Computed values

At the DFT-PBEsol level, CaYIr4 [F-43m] (+1% biaxial strain in the (001) plane) shows a frequency of the lowest Γ-point optical mode (negative values denote imaginary frequencies) of 68.25 cm-1. According to HSE12+SOC, Ni5InP [P4/mmm] has a density of states within about 0.2 eV of the Fermi energy of 0.130 states/eV per atom. According to HSEsol, Zn4SeS3Br4 [P1] has a theoretical band-gap energy of 2.99 eV. According to PET-OMAD-S+D3(BJ) (machine-learned potential), LiBeZrAu [F-43m] has an E_f of -0.24 eV/atom. According to GFN1-xTB (tight binding), ordered Si0.125Ge0.875 [P-4m2] (-1% axial strain in the [110] direction) has a frequency of the lowest Γ-point optical mode (negative values denote imaginary frequencies) of 53.80 cm-1. At the DFT-r2SCAN level, Cs4Li4PoTe3 [I4mm] shows a frequency of the lowest Γ-point optical mode (negative values denote imaginary frequencies) of 45.73 cm-1, a mean clamped-ion dielectric constant of 4.371, a zero-frequency electronic refractive index (directional average) of 2.091 and an optical birefringence (extraordinary minus ordinary) of -0.096. At the PET-OMAD-S (machine-learned potential) level, SrBeSbH [P3m1] shows a frequency of the lowest Γ-point optical mode (negative values denote imaginary frequencies) of 124.0 cm-1. According to LAK, Ga4As3N [P-43m] (remark: doubtful: it includes the strain energy of another functional's geometry) has a mixing energy relative to GaAs and GaN in the F-43m structure of 230.0 meV/atom. At the DFT-r2SCAN level, GaAlTe3 [Cc] shows a hole effective mass (harmonic mean over directions) of 0.754 m0 and a highest zone-center phonon frequency of the computed cell of 349.8 cm-1. According to DFT-HSE06, BaLaAgS3 [Cmcm] (+3% axial strain in the [001] direction) has a theoretical band-gap energy of 2.69 eV. At the PET-OMAD-S (machine-learned potential) level, ScVO4 [P2/c] shows a cell volume per atom of 10.0 Å³/atom. As measured, ScVO4 (I41/amd) has a volume of 11.79 Å³/atom (296 K, diffraction). According to DFT-r2SCAN, Sc2InTe [R3m] (at the lattice parameters of Sc2InSe) has a density of states within about 0.2 eV of the Fermi energy of 0.666 states/eV per atom, a free-carrier plasma energy averaged over all directions of 2.885 eV, a free-carrier plasma energy in the ab plane of 2.978 eV, a free-carrier plasma energy in the c direction of 2.689 eV, a product of resistivity and electron mean free path, averaged over directions of 21.26 10⁻¹⁶ Ω m² and a resistivity–mean free path product in the basal plane of 18.63 10⁻¹⁶ Ω m². According to DFT-r2SCAN, cristobalite-type PNO [I2_12_12_1] (+1.6% axial strain in the [100] direction) has a cell volume per atom of 12.6 Å³/atom. According to PET-MAD-S 1.6 (machine-learned potential), LiMgPtBi [F-43m] has a frequency of the lowest Γ-point optical mode (negative values denote imaginary frequencies) of 82.51 cm-1. According to rVV10, ordered YBr2I0.5Cl0.5 [Cm] (remark: doubtful) has an effective mass of electrons of 0.93 m0. At the PET-OMat-S (machine-learned potential) level, Cd2SnS2Se [P3m1] shows a frequency of the lowest Γ-point optical mode (negative values denote imaginary frequencies) of 23.24 cm-1. According to DFT-HSE06, Al2Ga2SnSb2Te [C2] has a theoretical band-gap energy of 1.25 eV. According to PBEsol0, InMnGaF6 [P312] ((0001) plane strained biaxially by -3%) (remark: without LO-TO splitting) has a highest phonon wavenumber at q = 0 (without LO–TO splitting) of 529 cm-1. At the MS0 level, BaCaAuAg [F-43m] shows a cell volume per atom of 28.7 Å³/atom. At the DFT-r2SCAN level, MgCu2HfTe4 [I-42m] (-3% biaxial strain in the (001) plane, other dimensions held) shows a ⟨dNN⟩ of 2.593 angstrom, a shortest Hf nearest-neighbour distance of 2.712 angstrom and a distance from hafnium to the furthest atom in its first coordination sphere of 2.712 angstrom. At the DFT-HSE06 level, ordered W0.5Mo0.5O3 [R3m] (at p = 8 GPa) shows a theoretical band-gap energy of 3.26 eV. At the DFT-r2SCAN level, MnCoAl4 [P4/mmm] shows a net spin moment of 0.25 μB/atom. According to DFT-HSE06, MgSnO3 [P2_1/m] (-1.6% axial strain in the [010] direction) has a distance from tin to the furthest atom in its first coordination sphere of 2.153 angstrom and an avg. transverse strain εT of 0.433 %. According to vdW-DF2, NaAlP2Se6 [C2] has a cell volume per atom of 27.1 Å³/atom.